Simulation summary

At the r²SCAN+D3(BJ) level, GeP in P-3m1 (remark: doubtful: it relaxed to a cell whose proportions differ from the given one's by over 8%) shows a V/N of 21.4 Å³ per atom. Experiment gives GeP (C2/m) a volume of 20.75 Å³/atom (90 K, diffraction).
At the PET-OMAD-S (machine-learned potential) level, Al4PAs2Sb in I-4 shows a V/N of 23.6 Å³ per atom.
According to rVV10, HfVS4 in P2/m has a V/N of 20.3 Å³ per atom.
At the DFT-r2SCAN level, CaAuBi in P63mc shows a V/N of 26.2 Å³ per atom. As measured, CaAuBi (F-43m) has a volume of 26.80 Å³/atom (diffraction).
At the DFT-PBEsol level, TlCdInCl6 in P312 shows a V/N of 29.6 Å³ per atom.
At the DFT-r2SCAN level, NaLiAg2HfS4 in P-42m ((001) biaxial strain, ε = +2%) shows a V/N of 25.5 Å³ per atom.
At the DFT-HSE06 level, Zr4Pd4LiAg3 in Imm2 shows a V/N of 17.8 Å³ per atom.
At the HISS level, RuCo3 in R-3m shows a V/N of 12.4 Å³ per atom.
According to DFT-r2SCAN, AgAlSe2 in P-4m2 (-0.75% biaxial strain in the (001) plane) has a V/N of 24.4 Å³ per atom. When unstrained AgAlSe2 (I-42d) is measured, the volume is 23.83 Å³/atom (diffraction).
According to DFT-PBEsol, kotulskite (PdTe) (uniaxial [1-100] strain of +1.2%) has a V/N of 21.1 Å³ per atom. Experiment gives unstrained PdTe (P63/mmc) a volume of 21.17 Å³/atom (diffraction).
At the TM level, KTaO3 in Cmmm shows a V/N of 13.4 Å³ per atom. In experiments on KTaO3 (Pm-3m), the volume is 12.69 Å³/atom (298 K, diffraction).
According to optB88-vdW, InSbSeTe2 in C2/m (uniaxial [010] strain of +2%) has a V/N of 32.1 Å³ per atom.
According to PET-OMat-S (machine-learned potential), GaAl2As3 in P6_3mc has a V/N of 23.6 Å³ per atom.
According to DFT-r2SCAN, MgZnSb2O7 in C2 has a V/N of 13.8 Å³ per atom.
According to BLYP, GaNbO4 in F-43m has a V/N of 26.2 Å³ per atom. Experimentally, GaNbO4 (C2) has a volume of 12.59 Å³/atom (diffraction).
At the DFT-PBEsol level, Pt2NiIn in P4/mmm shows a V/N of 14.9 Å³ per atom.